## rock-salt InSe
MACE-MPA-0 (machine-learned potential) results
volume: 26.5 Å³ per atom

## La₂Ag₃Cu [Pmm2]
MACE-MPA-0 (machine-learned potential) results
volume: 24.2 Å³ per atom

## La5YBi2Te4 [C2]
PET-OMAD-S (machine-learned potential) results
volume: 32.7 Å³ per atom

## CdHgZn₆Te₃Se₅ [Cm]
r2SCAN meta-GGA results
volume: 26.4 Å³ per atom

## Ga₄BNP₄ [Cm]
PET-MAD-S 1.6 (machine-learned potential) results
volume: 16.4 Å³ per atom

## Nb₈Pt [Fmmm]
PET-OMat-S (machine-learned potential) results
volume: 17.9 Å³ per atom

## HfSc₃Ge₄Sb₄ [I4mm]
r2SCAN meta-GGA results
volume: 21.3 Å³ per atom

## Co₂Hf₃Si₄ [C2/m]
HSE06 hybrid DFT results
volume: 14.8 Å³ per atom

## LiSH [Ama2]
AM05 results
volume: 16.1 Å³ per atom
lab value: volume 15.90 Å³/atom (diffraction)

## CoAsTe [P2₁3]
r2SCAN+rVV10 results
volume: 17.7 Å³ per atom

## MoMn₂Ga [P4/mmm]
r2SCAN meta-GGA results
remark: doubtful
volume: 14.6 Å³ per atom

## ZrTiZnGa [F222]
PET-MAD-S 1.6 (machine-learned potential) results
volume: 16.9 Å³ per atom

## Rb2CdO2 [Pbcn]
PET-OMat-S (machine-learned potential) results
volume: 22.3 Å³ per atom

## Ba₂SrRuSb₂O₆ [P3̄m1]
DFT (PBEsol) results
volume: 16.0 Å³ per atom

## Nb₂W [I4/mmm]
r2SCAN+SOC results
volume: 17.2 Å³ per atom

## FeCo₂B [Pna2₁]
r2SCAN meta-GGA results
volume: 9.5 Å³ per atom